Simulation summary

Q: What does LDA give for a 2D sheet of MoSeTe (R3m) (2 layers thick)?
A: The calculated minimum direct band gap is 0.744 eV.

Q: What does HSE06@PBE give for the SrMgSe2(110) surface (P4/mmm) (film thickness 5.9 Å)?
A: The calculated minimum direct band gap is 2.342 eV.

Task: estimate the HSEsol result for the (111) surface of vacancy-ordered double perovskite rubidium hexachloropalladate(IV) (film thickness 17.1 Å).
Answer: calculated minimum direct band gap 2.457 eV

Task: estimate the vdW-DF-cx result for the (11-20) surface of Ga3Al2As4Sb (R3m) (8.2 Å film).
Answer: calculated minimum direct band gap 1.321 eV

Q: What does HSE06@PBE give for ordered WS1.5Se0.5 (Pm)?
A: The calculated minimum direct band gap is 2.045 eV.

Task: estimate the r2SCAN+D3(BJ) result for the chalcopyrite silver gallium ditelluride(110) surface (film thickness 6.7 Å).
Answer: calculated minimum direct band gap 1.219 eV
In experiments on bulk AgGaTe2 (chalcopyrite, I-42d), the band gap is 1.32 eV (direct).

Task: estimate the HSE06+D3(BJ)-ATM result for 2H-aluminium nitride.
Answer: calculated minimum direct band gap 5.537 eV
In the lab, AlN (P63mc) shows a band gap of 6.2 eV (2H, 300 K).

Task: estimate the r²SCAN result for the ordered Mg0.5Zn0.5O(11-20) surface (R-3m) (film thickness 4.5 Å).
Answer: calculated minimum direct band gap 0.564 eV
As measured, Mg0.5Zn0.5O (alloy, P63mc) has a band gap of 4.5 eV (film).

Task: estimate the r²SCAN result for the (110) surface of stishovite (silicon(IV) oxide) (film thickness 12.0 Å).
Answer: calculated minimum direct band gap 4.871 eV
Experiment gives bulk SiO2 (P42/mnm) an optical gap of 8.75 eV (single crystal, 290 K, optical absorption threshold).

Task: estimate the RPBE+D3+SOC result for a (100)-cut slab of ordered Ga0.8Al0.2P (parent-cubic {310} orientation, with a thickness of about 9 Å).
Answer: calculated minimum direct band gap 1.376 eV

Q: What does PBE0@PBE give for a sheet of InTe (R3m) (2 layers)?
A: The calculated minimum direct band gap is 2.106 eV.
As measured, InTe (P63/mmc) has a band gap of 2.1 eV (film, 1 layer, scanning tunnelling spectroscopy).

Task: estimate the PBEsol result for the (010) surface of GeHfO4 (P21/m) (3.9 Å film).
Answer: calculated minimum direct band gap 4.483 eV

Q: What does LDA give for a 2D sheet of LiBiCl4 (C2/m) (2 layers thick)?
A: The calculated minimum direct band gap is 2.749 eV.

Task: estimate the HSE06@PBE result for GaAl2As2P (Cm).
Answer: calculated minimum direct band gap 2.292 eV

Q: What does HSE06@PBE give for orthorhombic germanium(II) selenide?
A: The calculated minimum direct band gap is 1.352 eV.
When GeSe (Pnma) is measured, the smallest direct gap is 1.15 eV (single crystal, room-temperature absorption).

Task: estimate the HSE06 result for zincblende boron monoarsenide.
Answer: calculated minimum direct band gap 4.103 eV
Experiment gives it a smallest direct gap of 4.12 eV (298 K, ellipsometry).

Q: What does r2SCAN+D4 give for the BiSb3Se2Te4(010) surface (Cm) (film thickness 8.4 Å)?
A: The calculated minimum direct band gap is 0.971 eV.

Task: estimate the PBEsol+D3(BJ) result for a 2D sheet of Ge5SiAsP5 (Cm) (2 layers thick).
Answer: calculated minimum direct band gap 0.973 eV

Q: What does r²SCAN give for the ordered InP0.8As0.2(100) surface (I-4m2) (film thickness 6.4 Å)?
A: The calculated minimum direct band gap is 1.288 eV.

Q: What does MS2 give for trirutile magnesium ditantalate?
A: The calculated minimum direct band gap is 3.103 eV.
When it is measured, the optical gap is 4.28 eV (at an unstated temperature, from the absorption edge in transmission, on a single crystal).

Q: What does rev-vdW-DF2 give for a 2D sheet of orthorhombic palladium disulfide (2 layers thick)?
A: The calculated minimum direct band gap is 1.252 eV.

Task: estimate the PBEsol result for the (010) surface of GaAl3S6 (Cm) (7.2 Å film).
Answer: calculated minimum direct band gap 1.500 eV

Q: What does LDA give for the (11-20) surface of Si4C (R3m) (3.5 Å film)?
A: The calculated minimum direct band gap is 0.835 eV.

Q: What does PBE give for the (11-20) surface of barium carbonate (BaCO3) (R3m) (film thickness 10.8 Å)?
A: The calculated minimum direct band gap is 3.957 eV.

Task: estimate the HSE06@PBE result for the GaAlB2N4(11-20) surface (P3m1) (film thickness 4.3 Å).
Answer: calculated minimum direct band gap 2.767 eV

Q: What does WC give for the (010) surface of Sc2GaN3 (Immm) (8.9 Å film)?
A: The calculated minimum direct band gap is 0.959 eV.

Task: estimate the r²SCAN result for the MgY2C2(11-20) surface (P-6m2) (film thickness 7.5 Å).
Answer: calculated minimum direct band gap 0.223 eV

Task: estimate the HSE06@PBE result for the (100) surface of yttrium orthotantalate (YTaO4) (P21) (film thickness 5.2 Å).
Answer: calculated minimum direct band gap 4.785 eV
Experiment gives bulk YTaO4 (C2/c) a band gap of 5.0 eV (transmittance).

Task: estimate the PBE0@PBE result for a 2D sheet of zirconium(IV) molybdate (ZrMo2O8) (P-3m1) (2 layers thick).
Answer: calculated minimum direct band gap 5.772 eV

Task: estimate the PBE result for the ordered Cs0.5Na0.5Cl(11-20) surface (R-3m) (film thickness 11.1 Å).
Answer: calculated minimum direct band gap 4.163 eV

Task: estimate the HSE06@PBE result for the (110) surface of silver indium ditelluride (AgInTe2) (I-42d) (film thickness 4.6 Å).
Answer: calculated minimum direct band gap 2.213 eV
In the lab, bulk AgInTe2 (I-42d) shows a smallest direct gap of 1.12 eV (300 K, absorption).

Q: What does HSEsol give for the (0001) surface of ilmenite-type ZnTiO3 (R-3) (18.4 Å film)?
A: The calculated minimum direct band gap is 4.833 eV.
When bulk ZnTiO3 (R-3) is measured, the band gap is 3.06 eV.